Simulation summary

| formula | space group | case | theory | remark | result | observed |
|---|---|---|---|---|---|---|
| h-TiAl₂ | - | manganese dopant on an aluminum site (site 1 of 3), substitution level 1/24 | DFT-PBEsol | doubtful | net spin moment of the cell 1.883 μB | - |
| Cs₄O₅At | #79 | neutral oxygen self-interstitial, 30-atom supercell | MS-PBEl | doubtful: the average over energy may be far from the value at the Fermi level itself, and can even change the other way | density of states within about 0.4 eV of the Fermi level 0.364 states/eV per atom | - |
| BaScAuTe₃ | #11 | - | DFT-r2SCAN | - | mean electron mass 0.45 m_e | - |
| Ti₂VSi₃(010) | #38 | t_film = 5.6 Å | DFT (LDA) | - | density of states within about 0.2 eV of the Fermi level 0.806 states/eV per atom | - |
| B2 CoAl | Pm-3m | Mn substituting for Al, 1 in 16 | DFT-r2SCAN | - | density of states within about 0.4 eV of the Fermi level 0.370 states/eV per atom; spin polarisation near the Fermi level 48.18 %; net spin moment of the cell 6.373 μB; largest spin moment on one atom 3.462 μB | - |
| Rb₃Li₃Zn₂CdS₆ | #22 | - | DFT-r2SCAN | - | energy of mixing from RbLiCdS2 and RbLiZnS2 in the I-4m2 structure -2.171 meV/atom | - |
| ordered InTe₀.₃₇₅Se₀.₃₇₅S₀.₂₅ | - | free-standing 2D crystal | r2SCAN+D3(BJ) | doubtful | electron affinity 4.2 eV | - |
| CsAgRuBrCl5 | P1 | - | DFT-PBEsol | - | largest spin moment on one atom 1.192 μB; energy of mixing from CsAgRuCl6 and CsAgRuBr6 in the P312 structure -0.903 meV/atom | - |
| Sr₂AgGa | #11 | sodium dopant on a strontium site (next to 4 Ag and 3 Ga), substitution level 1/16 | SG4 | - | density of states within about 0.4 eV of the Fermi level 0.721 states/eV per atom | - |
| YFe6Si6 | P6/mmm | - | BEEF-vdW | - | density of states within about 0.4 eV of the Fermi level 0.851 states/eV per atom; spin polarisation near the Fermi level -37.88 %; largest spin moment on one atom 1.402 μB | - |
| Ti₆Co₇ | #166 | - | MACE-MPA-0 (machine-learned potential) | - | elastic constant C44 40.22 GPa; Poisson's ratio (Hill average) 0.355; longitudinal speed of sound in a polycrystal 5.879 km/s; transverse speed of sound in a polycrystal 2.786 km/s; elastic Debye temperature 395.9 K | - |
| Sr₄CaCdAl₁₄ | #121 | - | TPSS | - | calculated band gap 0.0 eV | - |
| MgTaIr₂ | #123 | neutral tantalum antisite on the iridium site, 32-atom cell, μ_i = μ_i(pure element) | MACE-MPA-0 (machine-learned potential) | - | defect formation energy 1.9 eV | - |
| Ba₂SrGe₆(100) | #71 | t_film = 4.7 Å | DFT-r2SCAN | - | surface energy 0.6 J/m2 | - |
| MnFe₉CoPt | #99 | aluminum dopant on an iron site (site 2 of 6), substitution level 1/18 | DFT-PBEsol | - | density of states within about 0.4 eV of the Fermi level 1.051 states/eV per atom; spin polarisation near the Fermi level -5.25 %; largest spin moment on one atom 2.579 μB | - |
| Ti₃Pd₅ | #123 | indium dopant on a titanium site (next to 10 Pd and 4 Ti), substitution level 1/12 | SG4 | doubtful: it includes the strain energy of another functional's geometry | substitution energy 0.7 eV | - |
| AgZn₄ | #87 | - | r2SCAN+D3(BJ)-ATM | - | density of states within about 0.2 eV of the Fermi level 0.260 states/eV per atom | - |
| ZrV₄Mo | #216 | - | revTPSS | - | density of states within about 0.4 eV of the Fermi level 1.312 states/eV per atom | - |
| KPF6 | R-3 | (11-20) surface, 7.3 Å film | GAM | doubtful: it includes the strain energy of another functional's geometry | surface energy 0.1 J/m2 | - |
| Ca₅Pb₃ | #193 | gallium dopant on a lead site, substitution level 1/12 | r2SCAN+SOC | - | density of states within about 0.4 eV of the Fermi level 0.537 states/eV per atom | - |
| TiS2 | P42/mnm | - | DFT-PBEsol | - | volume 19 Å³/atom | TiS2 (C2/m): volume 39.12 Å³/atom (diffraction) |
| NbCo4Ni | F-43m | neutral Nb-on-Co antisite, 24-atom cell | AM05 | - | density of states within about 0.4 eV of the Fermi level 1.391 states/eV per atom; spin polarisation near the Fermi level -46.29 %; net spin moment of the cell 13.08 μB; largest spin moment on one atom 1.154 μB | - |
| 2H-barium nickel trioxide | - | silicon dopant on an oxygen site, substitution level 1/18 | DD-r2SCANH | doubtful | calculated widest gap near the Fermi level 1.893 eV | - |
| MnS (manganese monosulfide) | #36 | - | DFT (LDA) | - | largest spin moment on one atom 4.256 μB | MnS (α, Fm-3m): ordered moment 5 μB (for Mn, low temperature, neutron diffraction) |